At the DFT-r2SCAN level, SmMn6Sn6 (P6/mmm) (remark: 4f moments left out; the magnetic order is undecided) shows a magnetic moment of 1.6 μ_B/atom. In the lab, SmMn6Sn6 (Immm) shows a saturation moment per atom of 1 μB (2 K, magnetization isotherms). At the r2SCAN+U level, Gd3Cu4P4O2 (I4/mmm, tetragonal) (remark: the magnetic order is undecided) shows a magnetic moment of 0.0 μ_B/atom. At the r2SCAN+rVV10 level, CuGaSeS (I212121) shows a magnetic moment of 0.0 μ_B/atom. At the DFT-r2SCAN level, Y2Co3Al9 (Cmcm, orthorhombic) shows a magnetic moment of 0.0 μ_B/atom. At the DFT-r2SCAN level, Sc2TiO5 (Pnma, orthorhombic) shows a magnetic moment of 0.0 μ_B/atom. According to r2SCAN+rVV10, SrNi2Si (Pmmn, orthorhombic) has a magnetic moment of 0.0 μ_B/atom. According to r2SCAN+rVV10, Cs2TiI6 (Fm-3m) has a magnetic moment of 0.0 μ_B/atom. At the r2SCAN+rVV10 level, Bi2Se (P-3m1, trigonal) shows a magnetic moment of 0.0 μ_B/atom. At the DFT-r2SCAN level, Zr3Sb (I-4, tetragonal) shows a magnetic moment of 0.0 μ_B/atom. According to DFT-r2SCAN, shandite Co3Sn2S2 (remark: the magnetic order is undecided) has a magnetic moment of 0.1 μ_B/atom. Experimentally, it has a net moment of 0.129 μB/atom (roughly, at 2 K, by SQUID magnetometry, on a single crystal). According to DFT-r2SCAN, Tl2TiF6 (P-3m1, trigonal) has a magnetic moment of 0.0 μ_B/atom. According to DFT-r2SCAN, PtSiSb (Pbca, orthorhombic) has a magnetic moment of 0.0 μ_B/atom.